DFT results

## TaTiSiC3 (P3m1)
SCAN+rVV10 results
density of states within about 0.2 eV of the Fermi energy: 0.470 states/eV per atom

## MgZnSi (P6̄2m)
PBEsol results
bulk modulus: 74 GPa

## Au₅Sn (R32), at 15 GPa
r²SCAN+rVV10 results
density of states within about 0.2 eV of the Fermi energy: 0.237 states/eV per atom

## TaV₅C₃ (R3)
MS0 results
density of states within about 0.2 eV of the Fermi energy: 0.400 states/eV per atom

## Mn₃PtAs (P4̄m2)
PBEsol results
density of states within about 0.4 eV of the Fermi energy: 0.765 states/eV per atom
largest atomic spin magnetic moment: 3.280 μ_B

## Ca₅AsP₇ (Cm)
WC results
remark: doubtful: it includes the strain energy of another functional's geometry
enthalpy of formation: -0.94 eV atom⁻¹

## TaNbTi2C2 (P3m1), on the lattice of TaNbMo2C2
LDA results
density of states within about 0.2 eV of the Fermi energy: 0.960 states/eV per atom

## AgCuHgSnS₄ (I4̄), (100) in-plane biaxial strain of +0.5%
PBEsol results
V/N: 22.4 A^3/atom

## RbO₂Cl (Cmcm), [001]–[100] shear strain: +1.8%
MVS results
calculated lowest direct bandgap: 3.571 eV

## BaS2 (Immm)
DD-PBE0 results
calculated bandgap energy: 2.53 eV
measured: BaS2 (C2/c): band gap = 2.7 eV (film, 295 K, optical transmission)

## TiWTaC₃ (Imm2)
PBEsol+DMFT results
calculated bandgap energy: 0.00 eV

## Sc₂SnTe (R3m)
HSE06 results
V/N: 26.1 A^3/atom

## CuGa₃As₂Te₂ (P4̄m2)
r²SCAN results
enthalpy of formation: -0.38 eV atom⁻¹

## C40 vanadium disilicide (P6₂22), uniaxial strain ε = +1.2% along [112̄0]
r²SCAN results
lowest zone-centre optic mode frequency (negative when imaginary): 158.3 cm^-1

## Pd₄AgAl₅ (P4/mmm)
r²SCAN+rVV10 results
enthalpy of formation: -0.72 eV atom⁻¹

## KIrS₂ (P3̄m1)
WC results
hole effective mass (harmonic mean over directions): 0.921 m_0

## CaAgZnAl₂ (Imm2), fixed SrAgZnAl₂ cell
r²SCAN results
intrinsic resistivity at 300 K: 20.0 μΩ cm

## Hf₂Mn₃Ga (R3̄m), (0001) biaxial strain, ε∥ = +1%, ε⊥ = 0
HSE06 results
density of states within about 0.2 eV of the Fermi energy: 0.469 states/eV per atom
strain energy per atom: 4.296 meV atom⁻¹
average in-plane stress (σxx + σyy)/2 (tensile > 0): 4.675 GPa

## Na₂PdH₆ (Fm3̄m)
PET-MAD-S 1.6 (machine-learned potential) results
remark: without LO-TO splitting
highest phonon wavenumber at q = 0 (without LO–TO splitting): 2069 cm^-1

## Mg₃SnTe₄ (R3̄m)
HSE06 results
calculated lowest direct bandgap: 1.603 eV

## Ni₂Pt₂Al (C2/m)
MACE-MPA-0 (machine-learned potential) results
Hill-averaged shear modulus GH: 61.44 GPa
VRH-averaged elastic modulus E: 166.8 GPa
Poisson's ratio (Voigt–Reuss–Hill average): 0.357
polycrystalline longitudinal sound velocity: 4.561 km/s
isotropic aggregate VS: 2.151 km/s
θD from elastic constants: 303.6 K

## ordered In₀.₄Al₀.₆N (R3m)
r²SCAN results
lowest zone-centre optic mode frequency (negative when imaginary): 63.49 cm^-1
direction-averaged optical dielectric constant: 5.396
directionally averaged long-wavelength refractive index: 2.323

## NaLi₂Au₃C₆ (R32)
PBEsol results
direction-averaged optical dielectric constant: 5.457
directionally averaged long-wavelength refractive index: 2.336

## GePtO₄ (P2/m)
AM05 results
remark: without LO-TO splitting
highest phonon wavenumber at q = 0 (without LO–TO splitting): 763 cm^-1

## V4NiPd (Cmmm), -3% biaxial strain in the (001) plane
r²SCAN results
remark: without LO-TO splitting
highest phonon wavenumber at q = 0 (without LO–TO splitting): 329 cm^-1

## Al₃As₂Sb (I4̄m2), at 6 GPa
HSE06 results
V/N: 23.1 A^3/atom

## BaZnO2 (Cmcm), +2% biaxial strain in the (010) plane
mBEEF results
strain energy per atom: 6.231 meV atom⁻¹
average in-plane stress (σxx + σyy)/2 (tensile > 0): 2.949 GPa

## Ba₂Hf₃S₈ (C2/m)
r²SCAN results
remark: doubtful
electron effective mass: 0.72 m_0

## Ti₁₀CdIn (C2/m)
PBEsol results
polycrystalline longitudinal sound velocity: 5.526 km/s
isotropic aggregate VS: 2.776 km/s
θD from elastic constants: 359.2 K

## ordered In₀.₅Ga₀.₅As₀.₅Sb₀.₅ (R3m)
r²SCAN results
V/N: 28.8 A^3/atom

## α-Sr₂VO₄ (I4/mmm), (100) in-plane biaxial strain of +1.6%
PBEsol results
density of states within about 0.2 eV of the Fermi energy: 0.324 states/eV per atom
spin polarization near EF: 82.83 %
largest atomic spin magnetic moment: 0.633 μ_B
strain energy per atom: 5.760 meV atom⁻¹
average in-plane stress (σxx + σyy)/2 (tensile > 0): 4.371 GPa

## BaMg₂H₆ (P4/mmm)
PET-OMAD-S (machine-learned potential) results
bulk modulus: 41 GPa